First-principles data

formula  symmetry  system  method  cell volume per atom [A^3/atom]  experimental value
orthorhombic SiS2  -  (100) biaxial strain, ε = +1.2%  MACE-MPA-0+D3(BJ) (machine-learned potential)  24.6  unstrained SiS2 (Ibam): volume = 24.96 Å³/atom (diffraction)
cubic CdS  No. 216  -  PET-OMat-S (machine-learned potential)  26.1  volume = 24.81 Å³/atom (diffraction)
B3 AlAs  -  -  rVV10  23.9  volume = 22.67 Å³/atom (diffraction)
trigonal CaMg2As2  No. 164  -  PET-OMat-S (machine-learned potential)  23.8  volume = 23.26 Å³/atom (diffraction)
trigonal HfTaN2  No. 164  -  AM05  11.2  -
tetragonal HfZrC2  No. 141  -  PBEsol  12.5  -
zincblende TiC  No. 216  -  PBEsol  12.9  TiC (Fm-3m): volume = 10.13 Å³/atom (diffraction)
monoclinic Mg6SbAs3  No. 8  -  PBEsol  22.2  -
wurtzite GaN  No. 186  -  PET-OMAD-S (machine-learned potential)  11.4  volume = 11.52 Å³/atom (diffraction)
tetragonal ZrNbC2  No. 123  superlattice with 1/1 periodicity  PBEsol  11.8  -
half-Heusler ScNiSb  F-43m  -  LDA  17.7  -
B2 RuAl  No. 221  -  optB86b-vdW  13.4  volume = 13.39 Å³/atom (diffraction)
cubic HgF2  No. 225  -2.4% uniaxial deformation along [111]  r2SCAN  14.3  unstrained HgF2 (Fm-3m): volume = 14.17 Å³/atom (diffraction)
cubic Cs2NaBiCl6  No. 225  -  PET-OMat-S+D3(BJ) (machine-learned potential)  32.1  volume = 31.87 Å³/atom (298 K, diffraction)
L12 TiPd3  No. 221  +0.8% uniaxial deformation along [001]  r2SCAN  14.8  unstrained TiPd3 (Pm-3m): volume = 13.94 Å³/atom (diffraction)
rhombohedral GaAlP2  No. 160  -  PBEsol  20.3  -